Simulation summary

hexagonal Lu$_{3}$Pd$_{3}$Bi$_{2}$As [P$\bar{6}$2m, No. 189] | PBEsol, quasi-harmonic to first order | α$_{L}$ (directional mean, 300 K, PBEsol): 18.1 ppm/K | thermodynamic Gruneisen parameter γ$_{th}$ from PBEsol at T = 300 K: 2.70 | PBEsol temperature derivative of pressure at constant volume at 300 K: 5.32 MPa/K
LiNi2MnO4 [Cmmm] | r2SCAN+U | magnetization M: 0.00 μB/atom
nitratine (sodium nitrate) [R$\bar{3}$c, No. 167] | r2SCAN (remark: without LO-TO splitting) | highest Γ-point phonon frequency: 1409 cm-1 [experiment: NaNO3 (R-3c): highest zone-centre phonon 1384 cm⁻¹ (powder, film, micro-Raman)]
orthorhombic K$_{2}$Li$_{2}$TiSe$_{4}$ [Ibam, No. 72] | HSE06 | calculated band-gap energy: 2.83 eV
NaBiZn2Te4 [P-3m1] | r2SCAN+rVV10 (remark: without LO-TO splitting) | highest Γ-point phonon frequency: 199 cm-1
tetragonal thallium monosulfide [I4/mcm, No. 140] | PBE | effective mass of electrons: 0.35 mₑ [experiment: electron mass 0.07 m_e (tetragonal)]
monoclinic RbCrI$_{3}$ [C2/c, No. 15] | r2SCAN+rVV10 | V/N: 37.8 Å3/atom [experiment: RbCrI3 (C2): volume 37.65 Å³/atom (diffraction)]
Cu3PSe4 [Pmn21] | r2SCAN | ion-clamped dielectric constant: 12.55 | frequency of the softest optical mode at the Brillouin-zone center: 48 cm-1 | highest optical phonon frequency for q → 0 including the nonanalytic term: 379 cm-1